Simulation summary

Compound; Space group; Case; Theory; Remark; Result; experimental value
triclinic Br4 O1 Tl1 W1; P-1; S-for-O substitution (S_{O}), 1 out of 4; optB88-vdW; -; density of states within about 0.4 eV of the Fermi level 0.486 states/eV per atom; -
La4AgAl; P4/mmm; -; MACE-MPA-0 (machine-learned potential); -; lowest optical phonon at the zone centre (negative if imaginary) 34.43 cm⁻¹; -
tetragonal Mn4 Nb5 Ru1; P4/mmm; (110) surface plane, d_slab = 4.3 Å; PBEsol; -; surface energy 2.6 J/m²; -
rhombohedral B2 Ba1 Fe2 O7; R32; -; r2SCAN; not the ground state; largest spin moment on one atom 3.851 μB; -
Sc4Ag2ZnGa; R-3m; -; PBEsol; -; volume 19 Å³ per atom; -
tetragonal Co3 Fe1; I4/mmm; -; HSE06; -; magnetic moment 2.1 μB per atom; -
monoclinic Ir1 La3 Pt1; C2/m; Fe-for-Pt substitution (Fe_{Pt}), 1 out of 6; r2SCAN; -; "lattice constant a 15.18 Å; lattice constant b 4.306 Å; lattice constant c 9.830 Å; mean distance from the doped site to its 7 nearest neighbours 2.981 Å; change in volume per atom -1.157 %"; -
rhombohedral C4 Ti2 V1 W1; R-3m; Fe-for-W substitution (Fe_{W}), 1 out of 4; MACE-MPA-0 (machine-learned potential); -; substitution energy 1.5 eV; -
BaIrO3; P63mc; (10-10) surface, 19.8 Å film; PBEsol; -; surface energy 0.5 J/m²; -
tetragonal Cu2 Fe1 In1 Se4; I-42m; -; PBEsol; -; "density of states within about 0.4 eV of the Fermi level 0.506 states/eV per atom; spin polarisation near the Fermi level -15.16 %; largest spin moment on one atom 3.118 μB"; -
rhombohedral Ag8 La1 Te6; R-3; Sb-for-Ag substitution (Sb_{Ag}) (7-fold site), 1 out of 16; mBEEF; doubtful: it includes the strain energy of another functional's geometry; substitution energy 0.1 eV; -
tetragonal Os2 Si2 Y1; I4/mmm; (100) surface plane, d_slab = 8.2 Å; LDA; -; density of states within about 0.2 eV of the Fermi level 0.854 states/eV per atom; -
trigonal C2 Ge2 Si3 Sn1; P3m1; (11-20) surface plane, d_slab = 7.2 Å; r2SCAN; -; "mean distance to the nearest neighbour 2.070 Å; distance between the film's outermost nuclei 6.711 Å; shortest distance between two atoms 1.773 Å"; -
triclinic Ge8 Si3 Sn1; P1; Al-for-Ge substitution (Al_{Ge}) (site 6 of 8), 1 out of 16; HSE06; doubtful: it includes the strain energy of another functional's geometry; substitution energy 0.6 eV; -
tetragonal Au1 Mg1 Y2; P4/mmm; -; PBEsol; -; "elastic constant C13 43.70 GPa; elastic constant C33 69.98 GPa; elastic constant C44 34.86 GPa; Poisson's ratio (Hill average) 0.297; longitudinal speed of sound in a polycrystal 3.763 km/s; transverse speed of sound in a polycrystal 2.023 km/s"; -
rhombohedral Co1 Rh2 Ru1; R-3m; -; PBEsol; -; lowest optical phonon at the zone centre (negative if imaginary) 100.4 cm⁻¹; -
V2O5; C2/m; -; r²SCAN+D3(BJ); -; volume 12 Å³ per atom; volume 12.42 Å³/atom (diffraction)
trigonal ordered Hf₀.₇₅Ti₀.₂₅Se₂; P-3m1; Br-for-Se substitution (Br_{Se}) (site 3 of 4), 1 out of 24; HSE06+D3(BJ); -; "calculated widest gap near the Fermi level 0.744 eV; calculated gap between filled and empty levels 0.000 eV"; -
monoclinic KNN (KNaNb₂O₆); Pm; Cl-for-O substitution (Cl_{O}) (site 1 of 6), 1 out of 24; r2SCAN; -; "lattice constant a 3.929 Å; lattice constant b 4.216 Å; lattice constant c 7.884 Å; mean distance from the doped site to its 2 nearest neighbours 2.541 Å; change in volume per atom 2.566 %"; -
triclinic Pb7 S2 Te5; P-1; Na-for-Pb substitution (Na_{Pb}) (next to 6 Te), 1 out of 14; HSE06; -; substitution energy -0.3 eV; -
tetragonal Cl4 Cs2 O2 Os1; I4/mmm; (100) surface plane, d_slab = 10.8 Å; HSE06; -; "mean distance to the nearest neighbour 2.409 Å; distance between the film's outermost nuclei 10.48 Å; shortest distance between two atoms 1.720 Å"; -
tetragonal Ge2 Nb2 Ti1; P4/mbm; (100) surface plane, d_slab = 13.5 Å; PBEsol; -; work function 4.1 eV; -
monoclinic Ba3 Cu2 Si4; C2/m; neutral Si on the Cu site (Si_{Cu}), 27-atom host supercell, chemical potentials taken from the elemental phases; SevenNet-0 (machine-learned potential); -; formation energy -0.3 eV; -
orthorhombic Ge2 Pb1 Sr2; Cmmm; -; MACE-MPA-0 (machine-learned potential); -; formation energy -0.5 eV per atom; -